DFT results

- GaMoO3 (space group R32): r2SCAN+U+rVV10 maximum local magnetic moment 1.69 Bohr magnetons, magnetization 0.00 T
- tetragonal BaSnP (space group #129): r2SCAN+rVV10 net magnetization 0.00 Bohr magnetons per atom
- triclinic CuMg4Ni2O8 (space group #2): r2SCAN calculated band gap E_g 0.51 eV
- TlRuO3 (space group R-3): r2SCAN D_calc 7.00 g/cm3, ΔE vs. competing phases -6 meV atom⁻¹, atomization energy per atom 4.43 eV atom⁻¹
- monoclinic Hf3ZrCl4 (space group #6): r2SCAN+D4 D_calc 7.15 g/cm3, ΔE vs. competing phases 0 meV atom⁻¹, DOS(E_F) 0.17 per eV per atom
- trigonal FeZrCl6 (space group #163): PBE cell volume per atom 30.0 Å³/atom [experiment: volume 25.20 Å³/atom (diffraction)]
- elpasolite Cs2NaErF6: r2SCAN0 D_calc 5.27 g/cm3, ΔE vs. competing phases -30 meV atom⁻¹
- LuFeF6 (space group Fm-3m): r2SCAN+U (remark: the magnetic order is undecided) maximum local magnetic moment 4.12 Bohr magnetons, magnetization 0.00 T, E(lowest non-FM order) − E(FM) -3 meV per magnetic atom